Simulation summary

* SnSr₂BaSe₄ (Cm, no. 8): DFT (r2SCAN) volume 32.5 Å³/atom
* Bi₄LiBr₅ (Cm, no. 8): HSEsol volume 35.3 Å³/atom
* MnNiNaO₄ (P2₁/m, no. 11): DFT (r2SCAN) volume 11.2 Å³/atom
* Hg₂BePt₆ (P-3m1, no. 164): DFT (r2SCAN) volume 16.1 Å³/atom
* ScSrCl₅ (P2₁/c, no. 14): DFT (r2SCAN) volume 29.0 Å³/atom
* Cs2Rb5K2Br9 (Amm2): r2SCAN+rVV10 volume 44.7 Å³/atom
* Hg₃Tl₂Ge₂Se₈ (C2, no. 5): r2SCAN+rVV10 volume 28.5 Å³/atom
* TiNa₂TeO₆ (R-3, no. 148): DFT (r2SCAN) volume 12.4 Å³/atom
* CoLiF₄ (P2₁/c, no. 14): r2SCAN+U volume 10.7 Å³/atom; vs measured: volume = 10.61 Å³/atom (diffraction)
* Au₂Pt₃Sr (P6/mmm, no. 191): DFT (r2SCAN) volume 19.6 Å³/atom
* HfW2O8 (C2/c): r2SCANh volume 13.0 Å³/atom
* C15 Ni₂Ca: DFT-PBE volume 15.5 Å³/atom